Simulation summary

Y2CdS4 thiospinel (+1% biaxial strain in (001), no Poisson relaxation) was studied in DFT (PBEsol), where its electron effective mass m* equals 0.22 m0. Within DFT (PBEsol), CsCl-type CuZr (biaxial ε∥ = +1%, (111) plane) is found to have a cell parameter a of 3.236 Å, a calculated density of 7.584 g/cc, a ⟨dNN⟩ of 2.766 Å, a shortest Cu–neighbor distance in the first coordination shell of 2.766 Å, a largest Cu–ligand distance in the first coordination shell of 2.815 Å and an ε⊥ (normal to the (111) plane) of -0.947 %. Experiment gives unstrained CuZr (amorphous) a density of 7.3 g/cm³ (metallic glass). Experiment gives unstrained CuZr (Pm-3m) a = 3.262 Å (experimental value quoted from Pearson's handbook). Within revPBE, Ni3Fe (space group #12) (biaxial ε∥ = +1%, (001) plane) is found to have a mean atomic volume of 11.5 A^3/atom. When unstrained Ni3Fe (Pm-3m) is measured, the volume is 11.14 Å³/atom (diffraction). Within PBE+U, MnHgF4 (space group #140) is found to have a heat of formation of -2.30 eV/atom. Within TPSS, PbAl2ZrO6 (space group P4/mmm) (remark: doubtful: it includes the strain energy of another functional's geometry) is found to have a heat of formation of -2.63 eV/atom. Within DFT (PBEsol), Ba2Cu2PSb (space group #187) (biaxial ε∥ = +2%, (0001) plane) is found to have an ε⊥ (normal to the (0001) plane) of -1.941 %. ScIn2GaN4 (space group #156) was studied in DFT (PBE), where its mean atomic volume equals 14.6 A^3/atom. Within PET-OMat-S (machine-learned potential), lithium zinc nitride (space group #131) is found to have a mean atomic volume of 10.1 A^3/atom. Experiment gives LiZnN (F-43m) a volume of 9.67 Å³/atom (diffraction). rutile germanium dioxide (+2% biaxial strain in (001), no Poisson relaxation) was studied in DFT (PBE), where its energy relative to the unstrained structure equals 8.120 meV/atom and its average in-plane normal stress (+ tensile, − compressive) equals 6.768 GPa. ordered Mg0.2Zn0.8O (space group #160) (10 GPa) was studied in DFT (PBE), where its orientationally averaged effective hole mass (harmonic average) equals 0.570 m0. Within PBEsol+D3(BJ)-ATM, zirconium germanate (space group #119) (biaxial ε∥ = +4.5%, (110) plane) is found to have an energy relative to the unstrained structure of 32.94 meV/atom and an average in-plane normal stress (+ tensile, − compressive) of 9.380 GPa. ordered Sn0.5Ge0.5 (space group #51) was studied in DFT (PBEsol) (remark: doubtful), where its mean density of states in a window of roughly ±0.2 eV centred on EF equals 0.101 states/eV per atom. ordered Sc0.5Al0.5N (space group #166) (keeping the InAlN2 lattice) was studied in PET-OMAD-S (machine-learned potential), where its G_Hill equals 115.0 GPa, its E_Hill equals 280.3 GPa, its stiffness matrix element C11 equals 382.8 GPa, its stiffness matrix element C12 equals 90.72 GPa, its stiffness matrix element C13 equals 32.81 GPa and its stiffness matrix element C33 equals 415.9 GPa. Within DFT (PBE), InGaAlAs3 (space group P3m1) (on the lattice of InGaAlP3) is found to have a calculated bandgap of 0.75 eV. Within GLLB-SC, NaMgBO3 (space group #15) (-1% [100] uniaxial strain) is found to have a calculated bandgap of 7.30 eV. Within r2SCAN meta-GGA, ScHfCo4 (space group #216) is found to have a mean density of states in a window of roughly ±0.2 eV centred on EF of 1.010 states/eV per atom.